With GAM, we obtain for TaNb2W4Cr (R-3m) a formation enthalpy of 0.06 eV per atom.

Calculations on Ag5PO4Te (P4/nmm) with HSE06 yield a calculated energy band gap of 1.47 eV.

Calculations on cubic Cs2InBiBr6 (#225) with PBEsol yield a cell volume per atom of 39.6 Å³/atom.

Calculations on monoclinic V2RhNi8 (#12) with MACE-MPA-0 (machine-learned potential) yield a K_0 of 213 GPa.

With HSE06, we obtain for cubic NaPrRuH6 (#216) a net magnetic moment μ of 0.22 Bohr magnetons per atom.

Calculations on tetragonal Zr5Rh4Co (#123) with PET-OMat-S (machine-learned potential) yield a min. optical phonon freq. at Γ (imag. as negative) of 36.14 cm-1.

Calculations on monoclinic TiSnS2Se2 (#8) (under uniaxial strain of -0.8% in the [010] direction) with r2SCAN+D3(BJ) yield a cell volume per atom of 22.9 Å³/atom.

With HSE06, we obtain for monoclinic Ca4SnGeTe6 (#12) a calculated energy band gap of 1.49 eV.

With LDA, we obtain for monoclinic RhPd2Pt2 (#12) a calculated energy band gap of 0.00 eV.

With evGW@r2SCAN, we obtain for Cd4Zn4Se7Te (Pmm2) (+1.5% shear strain between [001] and [100]) a calculated energy band gap of 1.66 eV.

When Cr (Im-3m) is measured, the volume is 11.99 Å³/atom (diffraction). Calculations on Cr (Im-3m) with PBEsol yield a cell volume per atom of 11.2 Å³/atom.

With rMS-RPBEl, we obtain for infinite-layer SrCuO2 (#123) (under uniaxial strain of +1.5% in the [001] direction) an electronic density of states near the Fermi level (within about 0.2 eV) of 0.177 states/eV per atom, a mean Fermi speed of 6.898 10⁵ m/s, a total energy per atom referenced to zero strain of 1.323 meV/atom and a uniaxial stress σ (positive in tension) of 2.278 GPa.